First-principles data

We ran revPBE on rutile cobalt(II) fluoride and found that its volume is 12.5 A^3/atom. Experimentally, it has a volume of 11.68 Å³/atom (diffraction). We ran BLYP on benitoite (BaTiSi3O9) and found that its volume is 14.1 A^3/atom. When it is measured, the volume is 13.31 Å³/atom (diffraction).